With LDA, we obtain for TiNbMo2N4 (space group Cm) (at 4.5 GPa) an electronic DOS in a window of about ±0.2 eV centered on the Fermi energy of 0.441 states/eV per atom.
With PBE, we obtain for ZrTi3Si3Ge (space group Pm) (-1.6% equibiaxial strain in (001)) a cell volume per atom of 16 A^3/atom.
With PBE0, we obtain for MgCdTe2 (space group I-42d) (+1% uniaxial strain along [001]) (remark: doubtful: it includes the strain energy of another functional's geometry) a strain energy of 0.007 meV/atom.
Calculations on Cs6OBr4 (space group R-3c) (on the lattice of Rb6OBr4) with r2SCAN yield an average distance from each atom to its closest neighbor of 3.072 Å and an avg. 1NN shell distance (Cs site) of 2.836 Å.
Calculations on WTaAl10 (space group P312) with EAM (force field) yield a bulk elastic modulus of 70 GPa.
With LDA, we obtain for SiGe (space group Pmma) a cell volume per atom of 21 A^3/atom.
With PBE, we obtain for HfVO4 (space group I-4m2) a magnetization M of 0.2 Bohr magnetons per atom.
As measured, unstrained TaV2 (Fd-3m) has a volume of 15.29 Å³/atom (diffraction). With PBE, we obtain for C15 TaV2 (space group Fd-3m) (+3.6% equibiaxial strain in (001)) a cell volume per atom of 16 A^3/atom.
Calculations on La2NiSnO6 (space group P4/mmm) (at 6 gigapascals) with PBEsol yield a cell parameter a of 3.909 Å, a length of lattice vector c of 7.894 Å, a D_calc of 7.586 g/cm^3 and an average distance from each atom to its closest neighbor of 2.077 Å.
With WC, we obtain for Fe6Ga2C (space group P4/mmm) (-3.6% equibiaxial strain in (100)) a theoretical E_gap of 0.0 eV.
With LDA, we obtain for HInO2 (space group Pnnm) a ΔE_f of -1.8 eV per atom.
As measured, AlSb (F-43m) has a volume of 28.86 Å³/atom (diffraction). Calculations on AlSb (space group I-4m2) with PBEsol yield a cell volume per atom of 23 A^3/atom.
Calculations on MgCdHgSe3 (space group P3m1) (-0.8% equibiaxial strain in (11-20)) with MACE-MPA-0 (machine-learned potential) yield a strain energy of 0.778 meV/atom and a mean in-plane stress (negative in compression) of -0.527 GPa.
With MS2, we obtain for Ti2NbCo8Cu (space group Pmm2) (remark: doubtful: it includes the strain energy of another functional's geometry) a ΔE_f of -0.1 eV per atom.
Calculations on Li4YNbN4 (space group P2/m) with HSE03 yield a theoretical E_g (direct) of 1.722 eV.
Calculations on Pb3ZrPtS7 (space group I4mm) with PBE yield a theoretical E_gap of 0.0 eV.
Calculations on HfZrNb2O8 (space group Pmm2) (-0.5% equibiaxial strain in (001)) with PET-MAD-S 1.6 (machine-learned potential) yield a strain energy of 0.971 meV/atom and a mean in-plane stress (negative in compression) of -2.896 GPa.
With PBEsol, we obtain for a sheet of TiSSe (uniaxial strain of +2.4% in the sheet plane, transverse to the shortest primitive vector, no Poisson relaxation) a strain energy of 4.167 meV/atom and a uniaxial stress as force per unit width (positive for tension) of 1.687 N/m.
With r2SCAN, we obtain for LuPd2Si2 (space group I4/mmm) a D_calc of 8.904 g/cm^3, an average distance from each atom to its closest neighbor of 2.512 Å, a cell parameter a of 4.081 Å, a length of lattice vector c of 9.940 Å and an average Pd-site bond length (4 nearest neighbors) of 2.442 Å.
With PET-OMat-S (machine-learned potential), we obtain for GeSi9 (space group R3m) a bulk elastic modulus of 84 GPa.
Calculations on TaGeSi (space group Fdd2) (+1.5% [100] uniaxial strain) with r2SCAN yield a longest Si bond length in the first coordination shell of 3.310 Å and an average strain perpendicular to the loading direction of -0.324 %.
With PBEsol, we obtain for LiMgPt4 (space group P-6) an electronic DOS in a window of about ±0.2 eV centered on the Fermi energy of 0.469 states/eV per atom.
When Mo3Ga (Pm-3n) is measured, the volume is 15.11 Å³/atom (300 K, diffraction). With PBEsol, we obtain for A15 Mo3Ga a cell volume per atom of 15 A^3/atom.
In experiments on Pb0.5Sr0.5TiO3 (alloy), the optical gap is 3.55 eV (film). With rev-vdW-DF2, we obtain for SrPbTi2O6 (space group I-42m) a theoretical E_gap of 1.9 eV.
Calculations on Cd4S3Te (space group P3m1) with MACE-MPA-0 (machine-learned potential) (remark: without LO-TO splitting) yield a highest Γ-point phonon frequency of 264 cm⁻¹.
Experimentally, unstrained WMoS4 (alloy, P63/mmc) has a band gap of 1.4 eV (photoluminescence at ambient conditions). Calculations on WMoS4 (space group P-6m2) (under biaxial strain of +2.4% in the (0001) plane, other dimensions fixed) with HSE06@PBE yield a theoretical E_gap of 1.1 eV.
With PBEsol, we obtain for ZrTaSi2 (space group Pmmm) a ΔE_f of -0.4 eV per atom.
In experiments on unstrained TiN (NaCl type, Fm-3m), the Young's modulus is 390 GPa. In experiments on unstrained TiN (cubic, Fm-3m), the shear modulus is 192 GPa. With PBE, we obtain for titanium nitride (space group Fm-3m) (lattice fixed to that of HfN) an electronic DOS in a window of about ±0.2 eV centered on the Fermi energy of 0.574 states/eV per atom, a Fermi velocity averaged over the Fermi surface of 5.540 10⁵ m/s, a Voigt–Reuss–Hill shear modulus of 95.95 GPa, a Young's modulus E in the Hill approximation of 221.3 GPa, a single-crystal elastic constant C11 of 188.7 GPa and a single-crystal elastic constant C12 of 65.24 GPa.
Calculations on scheelite-type sodium perrhenate (+2.4% equibiaxial strain in (001)) with r2SCAN+rVV10 yield a CBM effective mass of 3.84 m_e.
Calculations on Ba2SnTiO6 (space group Fm-3m) with SevenNet-l3i5+D3(BJ) (machine-learned potential) yield a cell volume per atom of 14 A^3/atom.
With LDA, we obtain for SbPO5 (space group C2/c) a CBM effective mass of 0.67 m_e.
With rSCAN, we obtain for YSc2InN4 (space group Pmm2) a cell volume per atom of 13 A^3/atom.